Compound  Space group  System  Theory  Result  experiment
CrTiSi3C5  #156  biaxially strained by +1% in the (0001) plane  r²SCAN  a-axis length 3.170 Å; c lattice constant 12.95 Å; volumetric mass density 3.599 g cm⁻³; average distance from each atom to its closest neighbor 1.916 Å; min. Ti–1NN distance 1.993 Å; distance from titanium to the furthest atom in its first coordination sphere 2.090 Å  -
FeB-type TiSi  Pnma  -  r²SCAN  a-axis length 6.502 Å; unit-cell parameter b 3.635 Å; c lattice constant 4.988 Å; volumetric mass density 4.279 g cm⁻³; average distance from each atom to its closest neighbor 2.476 Å  a = 6.55, b = 3.64, c = 4.99 Å (published cell of synthetic TiSi, on the paper's own axes), density = 4.34 g/cm³ (FeB type)
HfTiSi  P4/nmm  +1.6% uniaxial strain along [110]  r²SCAN  a-axis length 3.785 Å; c lattice constant 7.233 Å; volumetric mass density 8.155 g cm⁻³; average distance from each atom to its closest neighbor 2.688 Å; min. Hf–1NN distance 2.743 Å; distance from hafnium to the furthest atom in its first coordination sphere 2.791 Å  -
Al4S4TeSe  Imm2  -  r²SCAN  a-axis length 6.891 Å; unit-cell parameter b 7.090 Å; c lattice constant 10.30 Å; volumetric mass density 2.921 g cm⁻³; average distance from each atom to its closest neighbor 2.312 Å  -